NbTaSi (I4/mmm)
functional: GGA-PBEsol
volume: 16.4 Å^3/atom

CuHfTi (I4mm), -3% uniaxial strain along [100]
functional: r²SCAN
remark: without LO-TO splitting
highest optical phonon frequency at Γ: 249 cm^-1

MgZn4Se3Te2 (R3m), +2% biaxial strain in the (0001) plane
functional: HSE
min. optical phonon freq. at Γ (imag. as negative): 29.85 cm^-1

Mn2Sb2Sr (P-3m1), +2% biaxial strain in the (0001) plane
functional: GGA-PBEsol
remark: not the ground state
strain along the (0001) plane normal: -1.129 %

CaO (calcium oxide), +1.6% biaxial strain in the (111) plane
functional: SevenNet-l3i5 (machine-learned potential)
volume: 14.5 Å^3/atom
observed: unstrained CaO (Fm-3m): volume 13.94 Å³/atom (298 K, diffraction)

GdGe2InPt (I-4m2)
functional: AM05+U
electronic density of states near the Fermi level (within about 0.2 eV): 0.492 states/eV per atom
spin polarization near the Fermi level: -1.79 %
maximum local spin moment: 6.935 μB

AgAu5NbS8Ta (P-4m2)
functional: AM05
formation energy: -0.35 eV atom⁻¹

TaAl (Cmmm)
functional: HSE
volume: 16.6 Å^3/atom

KNbO3 (Amm2)
functional: r²SCAN
min. optical phonon freq. at Γ (imag. as negative): -41.43 cm^-1
ε∞ (isotropic average): 4.897
n∞ (orientational average): 2.213
observed: electronic permittivity 4.69, refractive index 2.2 (single crystal, at 633 nm)

BeCdSeTe (Pmm2), +1.5% uniaxial strain along [001]
functional: rMS-RPBEl
computed minimum direct energy gap: 1.208 eV

I2NaTl (R3m)
functional: PET-MAD-S 1.6 (machine-learned potential)
Voigt–Reuss–Hill shear modulus: 6.24 GPa
VRH-averaged elastic modulus E: 16.51 GPa
elastic stiffness c11: 21.76 GPa
elastic stiffness c12: 9.51 GPa
elastic stiffness c13: 11.02 GPa
elastic stiffness c33: 37.01 GPa

Ge5SSe2Te2 (R-3m)
functional: PET-OMat-S (machine-learned potential)
formation energy: -0.14 eV atom⁻¹